Computed values

At the rVV10 level, C3H4I2O2 (P21/c) (at 0.5 GPa) shows a cell volume per atom of 15.4 A^3/atom. As measured, C3H4I2O2 (P21/c) at ambient pressure has a volume of 16.35 Å³/atom (130 K, diffraction).
According to PET-OMat-S (machine-learned potential), In3Gd3Si (Imm2) has a bulk elastic modulus of 54 GPa.
At the PBEsol level, PbCoIrMn (F-43m) (remark: without LO-TO splitting) shows a highest Γ-point phonon frequency of 196 1/cm.
According to PET-OMAD-S (machine-learned potential), Al4W2NbTa2 (C2/m) has a lowest optical-branch frequency at the BZ center (negative for an imaginary mode) of 93.55 1/cm.
At the EAM (force field) level, TaPd (Pm-3m) shows a cell volume per atom of 17.4 A^3/atom.
At the PET-OMat-S (machine-learned potential) level, Ga4Pd3PtSr2 (P-4m2) shows an elastic constant C44 of 28.88 GPa, a ν_H of 0.404, a polycrystalline P-wave velocity of 3.521 km/s, a S-wave velocity of the polycrystalline material of 1.413 km/s and an elastic Debye temperature θ_D of 173.9 K.
According to r2SCAN+D3(BJ), GaBNP (Cmm2) has a cell volume per atom of 16.3 A^3/atom.
At the LDA level, CuCo (R-3m) (P = 10 GPa) shows a magnetization M of 0.77 Bohr magnetons per atom.
At the PBEsol level, Ca3SiN3 (R-3) (remark: doubtful: two programs disagree under PBEsol) shows an average electron effective mass of 1.68 m_0.
According to r2SCAN+rVV10, CuTaTe5 (Cmcm) (remark: doubtful) has a DOS near E_F (about ±0.4 eV) of 0.392 states/eV per atom.
At the mBJ level, Mg6SSeTe4 (P3m1) shows a directional harmonic mean hole mass ⟨1/m_h*⟩⁻¹ of 0.723 m_0.
According to SG4, VHf3C3N (R3m) has a ΔE_f of -1.11 eV per atom.